Computed values

Task: estimate the PBEsol result for RuPt2Ni3Si6 [P4mm].
Answer: formation enthalpy -0.56 eV/atom

Task: estimate the PET-OMAD-S (machine-learned potential) result for ordered BaZr₀.₅Ti₀.₅O₃ [P4mm, no. 99] ((001)-plane biaxial strain: -2%).
Answer: mean atomic volume 13.4 Å3/atom

Q: What does BLYP give for YScGaN3 [Imm2]?
A: The formation enthalpy is -1.08 eV/atom.

Q: What does PBE give for a sheet of GeO?
A: The ionisation energy is 5.23 eV.

Q: What does r2SCAN give for L21 AuCuZn₂?
A: The formation enthalpy is -0.15 eV/atom.

Task: estimate the CHGNet 0.3.0 (machine-learned potential) result for Ca2NI [R-3m].
Answer: mean atomic volume 23.4 Å3/atom

As measured, AgTaO3 (R3c) has a volume of 12.10 Å³/atom (diffraction).
Q: What does vdW-DF give for AgTaO3 [R-3c]?
A: The mean atomic volume is 12.8 Å3/atom.

Q: What does r2SCAN+rVV10 give for TiNbMo2 [Fm-3m]?
A: The formation enthalpy is -0.07 eV/atom.